Simulation summary

According to DFT-PBE, SiC (space group P-6m2) has a volume per atom of 9 Å³/atom. Experiment gives SiC (R3m) a volume of 10.33 Å³/atom (diffraction).

At the PBE0 level, α-MgH2 (space group P42/mnm) shows a calculated E_gap of 5.6 eV.

At the PW91 level, CdPbSSe (space group P3m1) (using the CdHgSSe cell parameters) shows a calculated Eg^dir of 1.675 eV.

According to DFT-PBEsol, TaNbC (space group P3m1) (P3m1 order with 33% unlike pairs) has a volume per atom of 14 Å³/atom.

At the DFT (LDA) level, Ca2PbSnF8 (space group P4mm) shows a directionally averaged hole effective mass (harmonic mean) of 3.485 mₑ.

According to revTPSS, Ti2ZrVSi4 (space group Pmmm) has a volume per atom of 15 Å³/atom.

At the DFT-PBEsol level, NbB2 (space group P6/mmm) (using the VB2 cell parameters) shows an elastic stiffness coefficient c13 of 407.3 GPa, an elastic stiffness coefficient c33 of 902.0 GPa, an elastic stiffness coefficient c44 of 439.8 GPa, a VRH Poisson's ratio of 0.238, a vL (polycrystal) of 11.26 km/s and a transverse sound velocity vt of the polycrystalline aggregate of 6.605 km/s.

At the DFT-r2SCAN level, CaCO3 (space group Pnma) shows a calculated Eg^dir of 5.366 eV.

At the DFT-PBE level, PtAgSnSb (space group Pmn21) (using the CoAgSnSb cell parameters) shows a nearest-neighbor distance averaged over all atoms of 2.742 angstrom and a mean distance between the platinum site and the 10 closest atoms of 2.893 angstrom.

At the DFT-PBEsol level, Pb2MgS2Se (space group P3m1) shows a calculated E_gap of 0.5 eV.

According to DFT-PBE, Na2Au4CdS4 (space group Ibam) has an electron band mass of 0.36 mₑ.

At the DFT-PBEsol level, δ-WC (using the WN cell parameters) shows an elastic stiffness coefficient c33 of 975.1 GPa, an elastic stiffness coefficient c44 of 338.6 GPa, a VRH Poisson's ratio of 0.214, a vL (polycrystal) of 7.342 km/s, a transverse sound velocity vt of the polycrystalline aggregate of 4.430 km/s and an elastic-constant Debye temperature TD of 674.5 K. Experimentally, unstrained WC (P-6m2) has a C33 of 972 GPa (single crystal), a C44 of 328 GPa (single crystal, ultrasonic pulse-echo), a longitudinal speed of sound of 7.18 km/s (ceramic, 98.5% dense, sound velocity measurement), a transverse speed of sound of 3980 m/s and a Debye temperature of 493 K (calorimetric). Experimentally, unstrained WC (hexagonal, P-6m2) has a Poisson's ratio of 0.22.

At the DFT-PBEsol level, ordered ZnS0.5Se0.5 (space group P-4m2) shows an energy difference ΔE with respect to the P3m1 phase of -5.73 meV/atom.

At the DFT-PBEsol level, Sn3Se2Te (space group I4/mmm) (biaxially strained by -2% in the (100) plane) shows a c lattice constant of 17.82 angstrom, a crystallographic density Dx of 6.503 g/cm3, a nearest-neighbor distance averaged over all atoms of 2.927 angstrom, a shortest Se–neighbor distance in the first coordination shell of 2.898 angstrom, a distance from Se to its farthest first-shell neighbor of 3.036 angstrom and a (100) out-of-plane strain of 1.767 %.

According to DFT (LDA), hexagonal ZnSe has an energy relative to zinc blende of 5.23 meV/atom.

At the PBE+D3(BJ) level, Sn2SSeTe2 (space group P3m1) shows a volume per atom of 27 Å³/atom.

According to DFT (LDA), ordered TiS1.25Se0.75 (space group P3m1) (ordering with P3m1 symmetry, 10% of pairs unlike) has a DOS within ~0.4 eV of EF of 0.449 states/eV per atom.

At the DFT-PBEsol level, AlSb (space group F-43m) shows a Hill shear modulus of 29.06 GPa, a Hill-averaged Young's modulus of 73.98 GPa, an elastic stiffness coefficient c11 of 81.13 GPa, an elastic stiffness coefficient c12 of 40.81 GPa and an elastic stiffness coefficient c44 of 37.13 GPa. In the lab, it shows a shear modulus of 32.5 GPa (isotropic average), a Young's modulus of 83 GPa (polycrystal, 298 K), a C11 of 89.39 GPa (sphalerite, 300 K, ultrasonic wave propagation), a C12 of 43.41 GPa (single crystal, 298 K) and a C44 of 41.5 GPa (300 K).

According to DFT-PBE, YTaO4 (space group P-4m2) (remark: doubtful) has a nearest-neighbor distance averaged over all atoms of 2.100 angstrom and a mean distance between the yttrium site and the 4 closest atoms of 2.179 angstrom.

According to DFT-PBE, Mn6IrFeN2 (space group Fm-3m) (biaxially strained by -2.4% in the (001) plane) (remark: doubtful) has a DOS within ~0.2 eV of EF of 1.270 states/eV per atom and a ΔE vs. the undeformed cell of 26.41 meV/atom.

According to DFT-PBEsol, Na2SO4-V (biaxially strained by +3% in the (001) plane) has a distance from O to its farthest first-shell neighbor of 1.497 angstrom and a (001) out-of-plane strain of -1.236 %.

According to PBE0, ordered In0.5Al0.5Sb (space group P-4m2) (+2.4% uniaxial deformation along [001]) has a calculated Eg^dir of 1.833 eV.

At the DFT-PBEsol level, BaSrCr2O6 (space group Fm-3m) ((001)-plane biaxial strain: +3%, cell clamped out of plane) shows a nearest-neighbor distance averaged over all atoms of 2.111 angstrom, a shortest Ba–neighbor distance in the first coordination shell of 2.757 angstrom and a distance from Ba to its farthest first-shell neighbor of 2.797 angstrom.

According to TASK, YInGa2O6 (space group R3) (biaxially strained by +1% in the (10-10) plane) has a calculated Eg^dir of 3.762 eV.